Q: What does LDA give for CuMnSb (I-4m2)?
A: The density of electronic states g(E) within roughly 0.4 eV on either side of the Fermi level is 0.358 states/eV per atom and the maximum site-projected spin moment is 4.222 μB.
In the lab, CuMnSb (cubic half-Heusler, F-43m) shows an ordered moment of 3.9 μB (for Mn).

Task: estimate the PBE result for gallium replacing aluminum in Zr₄CdAlC₂ (P6̄m2) (-0.75% (0001) epitaxial strain, dopant fraction 1/4).
Answer: density of electronic states g(E) within roughly 0.4 eV on either side of the Fermi level 0.544 states/eV per atom

Q: What does LDA (VWN) give for a neutral gallium antisite on the ruthenium site in Ru₃Ga (P6₃/mmc) (simulation box of 24 atoms)?
A: The density of electronic states g(E) within roughly 0.4 eV on either side of the Fermi level is 1.259 states/eV per atom.

Task: estimate the LAK result for Se substituting for C (site 3 of 3) in Ti8C5 (R-3m) (1 in 10).
Answer: density of electronic states g(E) within roughly 0.4 eV on either side of the Fermi level 0.444 states/eV per atom

Q: What does WC give for Fe₃CoNi₈ (Pmmm)?
A: The density of electronic states g(E) within roughly 0.4 eV on either side of the Fermi level is 0.802 states/eV per atom, the spin polarization near the Fermi level is -53.29 % and the maximum site-projected spin moment is 2.844 μB.

Q: What does AM05 give for Hf₄CN₃ (Pm3̄m)?
A: The density of electronic states g(E) within roughly 0.4 eV on either side of the Fermi level is 0.282 states/eV per atom.

Task: estimate the LDA result for tungsten replacing hafnium in Ta₂Hf₂CN₃ (P6̄m2) (substitution level 1/8).
Answer: density of electronic states g(E) within roughly 0.4 eV on either side of the Fermi level 0.308 states/eV per atom

Task: estimate the PBEsol result for zinc replacing aluminum (next to 10 Al and 3 Co) in Co₂Al₅ (P6₃/mmc) (substitution level 1/20) (remark: doubtful: the average over energy may be far from the value at the Fermi level itself, and can even change the other way).
Answer: density of electronic states g(E) within roughly 0.4 eV on either side of the Fermi level 0.367 states/eV per atom

Task: estimate the PBEsol result for MgHfB₄ (Pmmm).
Answer: density of electronic states g(E) within roughly 0.4 eV on either side of the Fermi level 0.214 states/eV per atom, Hill shear modulus 189.0 GPa, modulus of elasticity (Hill average) 434.9 GPa and Voigt-Reuss-Hill Poisson ratio ν_VRH 0.150

Task: estimate the r²SCAN result for a neutral Nb vacancy in NbW (Cmmm) (32-atom cell).
Answer: density of electronic states g(E) within roughly 0.4 eV on either side of the Fermi level 0.694 states/eV per atom

Task: estimate the PBE+D3(BJ) result for bismuth replacing molybdenum (site 1 of 2) in WMo₂ReS₈ (Pmm2) (substitution level 1/4).
Answer: density of electronic states g(E) within roughly 0.4 eV on either side of the Fermi level 0.138 states/eV per atom

Task: estimate the LDA result for TaWS₃Se (P3m1) (remark: doubtful).
Answer: density of electronic states g(E) within roughly 0.4 eV on either side of the Fermi level 0.350 states/eV per atom